Calculated properties

Within r2SCAN meta-GGA, an ultrathin sheet of IrSF (remark: doubtful) is found to have a conduction band minimum below the vacuum level of 3.81 eV.
Within optB88-vdW, Pb2SSe (I41/amd, No. 141) (remark: doubtful: it includes the strain energy of another functional's geometry) is found to have a formation energy per atom of -0.71 eV atom⁻¹.
Within r2SCAN+SOC, AgCu2Au (P4/mmm, No. 123) (remark: doubtful: it includes the strain energy of another functional's geometry) is found to have a mixing enthalpy with respect to Pm-3m AuCu3 and Pm-3m AuAg3 of 59.52 meV per atom.
the (010) CoFe4 surface (Fmmm, No. 69) (5.9 Å film) was studied in r2SCAN meta-GGA, where its net spin moment equals 2.60 Bohr magnetons per atom.
Fe5Co3 (Im-3m) was studied in r2SCAN meta-GGA, where its V/N equals 11.4 Å³/atom.
Within r2SCAN meta-GGA, Rh3CuCo4Hf8 (I4/mmm, No. 139) is found to have a formation energy per atom of -0.58 eV atom⁻¹.
Within GAM, Fr2KAlCl6 (Fm-3m) (remark: doubtful) is found to have a directionally averaged hole effective mass (harmonic mean) of 2.650 mₑ.
Within r2SCAN+D3(BJ), the (101) PdRh4Ti5 surface (P4/mmm, No. 123) (11.5 Å film) is found to have a calculated electronic band gap of 0.00 eV.
the (100) MoV6 surface (C2/m, No. 12) (4.4 Å film) was studied in DFT-LDA, where its DOS within ~0.2 eV of EF equals 1.239 states/eV per atom.
A tin atom occupying an antimony lattice site (SnSb) in a sheet of BiSbSeTe2 (1 in 7) was studied in HSE06 hybrid DFT (remark: doubtful), where its calculated largest eigenvalue gap in the neighborhood of the Fermi level equals 0.444 eV and its calculated E_LUMO − E_HOMO equals 0.444 eV.
Within r2SCAN meta-GGA, Nb2TaGe6 (C222, No. 21) is found to have a DOS within ~0.2 eV of EF of 0.389 states/eV per atom.
Within HSE06 hybrid DFT, an iridium atom occupying a vanadium lattice site (Ir_{V}) in alpha-V2O5 (Pmmn, No. 59) (1 in 8) is found to have a calculated largest eigenvalue gap in the neighborhood of the Fermi level of 2.247 eV, a calculated E_LUMO − E_HOMO of 2.247 eV, a total spin magnetic moment of the cell of 2 μ_B and a largest atomic spin magnetic moment of 0.824 μ_B. Measurements on undoped V2O5 (orthorhombic alpha-V2O5, Pmmn) find an optical gap of 2.47 eV (powder, UV-Vis absorption).
Within r2SCAN meta-GGA, the (10-10) MnBa3Sb2O6 surface (P-3m1, No. 164) (15.0 Å film) (remark: doubtful: this method may have relaxed the cell to another structure than the given one) is found to have a surface energy σ of 0.62 J m-2.
Within DFT (PBEsol), In4Pt16Ce3La (P-43m, No. 215) is found to have a mixing enthalpy with respect to F-43m CePt4In and F-43m LaPt4In of 1.834 meV per atom.
BiLaRb2Se4 (P2/m, No. 10) was studied in HSE06 hybrid DFT, where its calculated largest eigenvalue gap in the neighborhood of the Fermi level equals 2.345 eV and its calculated E_LUMO − E_HOMO equals 2.345 eV.
the (11-20) Al2InPSb2 surface (P3m1, No. 156) (6.4 Å film) was studied in r2SCAN meta-GGA, where its ionisation energy equals 5.21 eV.